compound; space group; case; theory; remark; result; observed
PtAg3; #221; uniaxial strain ∥ [001]: +2%; hybrid DFT (HSE06); -; wavenumber of the lowest-lying optical phonon at the Brillouin zone centre (negative if imaginary) 106.6 cm-1; -
beta-cristobalite-type GeO2; #122; -; DFT (r2SCAN); -; "wavenumber of the lowest-lying optical phonon at the Brillouin zone centre (negative if imaginary) 149.4 cm-1; direction-averaged lattice contribution to the thermal conductivity at 300 K 11.26 W/m·K; 300 K lattice thermal conductivity (LTC) transverse to the c axis 12.69 W/m·K; average κL at 300 K (isotopically pure) 11.42 W/m·K"; GeO2 (P42/mnm): thermal conductivity = 52.9 W/(m K) (film, 1100 nm, along c, 300 K, time-domain thermoreflectance)
Cd2Hg2STe3; #156; -; DFT-LDA; -; wavenumber of the lowest-lying optical phonon at the Brillouin zone centre (negative if imaginary) 16.75 cm-1; -
Nb3CrRu4; Im-3m; -; DFT (r2SCAN); -; wavenumber of the lowest-lying optical phonon at the Brillouin zone centre (negative if imaginary) 69.09 cm-1; -
TiNbO4; #119; uniaxial strain ∥ [001]: +1%; SevenNet-0 (machine-learned potential); -; wavenumber of the lowest-lying optical phonon at the Brillouin zone centre (negative if imaginary) 80.92 cm-1; -
VNb2C2; #71; -; DFT (PBEsol); -; wavenumber of the lowest-lying optical phonon at the Brillouin zone centre (negative if imaginary) 208.1 cm-1; -
InGaAl2N4; C2/m; at 4 GPa; DFT (r2SCAN); -; wavenumber of the lowest-lying optical phonon at the Brillouin zone centre (negative if imaginary) 151.6 cm-1; -
CO2; #136; -; HSE06+D3; -; wavenumber of the lowest-lying optical phonon at the Brillouin zone centre (negative if imaginary) 88.17 cm-1; -
BaNbP2O8; #12; [100] axis strained by +2.25%, remaining dimensions unchanged; DFT (r2SCAN); -; wavenumber of the lowest-lying optical phonon at the Brillouin zone centre (negative if imaginary) 53.94 cm-1; -
CaGeIn4Se8; #160; -; DFT (r2SCAN); -; wavenumber of the lowest-lying optical phonon at the Brillouin zone centre (negative if imaginary) 36.39 cm-1; -
Cd4Bi6O13; #38; keeping the Ca4Bi6O13 lattice; DFT (PBEsol); -; "wavenumber of the lowest-lying optical phonon at the Brillouin zone centre (negative if imaginary) 44.89 cm-1; average high-frequency dielectric constant 6.359; directionally averaged long-wavelength refractive index 2.522"; -
YAuSTe; #166; -; BEEF-vdW; -; wavenumber of the lowest-lying optical phonon at the Brillouin zone centre (negative if imaginary) -41.76 cm-1; -
Ti7VC4; #160; -; MACE-MPA-0 (machine-learned potential); -; wavenumber of the lowest-lying optical phonon at the Brillouin zone centre (negative if imaginary) 190.1 cm-1; -
Mo3TiC2Sn2; #156; -; PET-OMAD-S (machine-learned potential); -; wavenumber of the lowest-lying optical phonon at the Brillouin zone centre (negative if imaginary) 62.98 cm-1; -
Pt2CuLi; #47; -; MACE-MPA-0 (machine-learned potential); -; wavenumber of the lowest-lying optical phonon at the Brillouin zone centre (negative if imaginary) 54.99 cm-1; -
TiAu3; P4/mmm; -; EAM (force field); -; wavenumber of the lowest-lying optical phonon at the Brillouin zone centre (negative if imaginary) 54.29 cm-1; -
ZrS2; #166; pressurized to 1.5 GPa; rev-vdW-DF2; -; wavenumber of the lowest-lying optical phonon at the Brillouin zone centre (negative if imaginary) 154.1 cm-1; -
BaLaCu2Zn2; #164; -; PET-OMAD-S (machine-learned potential); doubtful: it relaxed to a cell whose proportions differ from the given one's by over 8%; wavenumber of the lowest-lying optical phonon at the Brillouin zone centre (negative if imaginary) 48.86 cm-1; -
R-Nb2O5; #12; -; DFT (PBEsol); -; "wavenumber of the lowest-lying optical phonon at the Brillouin zone centre (negative if imaginary) 118.7 cm-1; average high-frequency dielectric constant 5.249; directionally averaged long-wavelength refractive index 2.291"; Nb2O5 (B, C2/c): refractive index = 2.64 (at 632.8 nm)
LiFeO6Cl; #149; -; hybrid DFT (HSE06); -; wavenumber of the lowest-lying optical phonon at the Brillouin zone centre (negative if imaginary) 175.9 cm-1; -
NbPt3; #221; -0.5% (001) biaxial strain; BEEF-vdW; -; wavenumber of the lowest-lying optical phonon at the Brillouin zone centre (negative if imaginary) 96.99 cm-1; -
Ge2BiSbSe5; Cm; +0.5% uniaxial strain along [100]; SevenNet-0 (machine-learned potential); -; wavenumber of the lowest-lying optical phonon at the Brillouin zone centre (negative if imaginary) -80.60 cm-1; -
BaAuIn2Ge; #107; -; SevenNet-0 (machine-learned potential); -; wavenumber of the lowest-lying optical phonon at the Brillouin zone centre (negative if imaginary) 32.17 cm-1; -
NbRh5; #65; -2.4% (001) biaxial strain; DFT (PBEsol); -; wavenumber of the lowest-lying optical phonon at the Brillouin zone centre (negative if imaginary) 149.6 cm-1; -